Simulation summary

tetragonal Zr6Ti4MgAg (I4/mmm) / PET-MAD-S 1.6 (machine-learned potential) (remark: doubtful: it relaxed to a cell whose proportions differ from the given one's by over 8%) / ΔH_f 0.03 eV atom⁻¹
tetragonal W2Rh3Zn (P4/mmm) / optB86b-vdW / ΔH_f -0.27 eV atom⁻¹
cubic Ba4O3F (Pm-3m) / r2SCAN-L / ΔH_f -2.72 eV atom⁻¹
rhombohedral Be2HgZnS4 (R3m) / PET-MAD-S 1.6+D3(BJ) (machine-learned potential) / ΔH_f -0.87 eV atom⁻¹
tetragonal SrMgZn (P4/nmm) / DFT-PBEsol / ΔH_f -0.15 eV atom⁻¹
tetragonal NbZrAg (I4mm) / PET-OMat-S (machine-learned potential) / ΔH_f 0.05 eV atom⁻¹
tetragonal BaSrGa2Ge2 (P4mm) / DFT-PBEsol / ΔH_f -0.43 eV atom⁻¹
orthorhombic Al3BP3Sb (Amm2) / PET-OMat-S (machine-learned potential) / ΔH_f -0.32 eV atom⁻¹
cubic Be4Te3O (P-43m) / SCAN+rVV10 / ΔH_f -0.67 eV atom⁻¹
rhombohedral In4NP3 (R3m) / PET-OMAD-S (machine-learned potential) / ΔH_f -0.03 eV atom⁻¹
cubic ordered V3Ge0.5Si0.5 (Pm-3) / DFT (LDA) (remark: doubtful: it includes the strain energy of another functional's geometry) / ΔH_f -0.44 eV atom⁻¹
tetragonal NaSr2SbO (P4/mmm) / DFT-PBEsol / ΔH_f -1.62 eV atom⁻¹
tetragonal HfRu2B2 (I4/mmm) / r2SCAN+rVV10 / ΔH_f -0.49 eV atom⁻¹
tetragonal ordered Cd0.8Zn0.2Se (I-4m2) / N12 / ΔH_f -0.55 eV atom⁻¹
cubic Pd3In (Pm-3m) / hybrid DFT (HSE06) / ΔH_f -0.61 eV atom⁻¹ [measured: Pd3In (I4/mmm): formation enthalpy -0.5509 eV/atom (powder, 320 K, liquid-tin solution calorimetry)]
tetragonal NaAlS2 (I-4m2) / PET-MAD-S 1.6 (machine-learned potential) / ΔH_f -1.38 eV atom⁻¹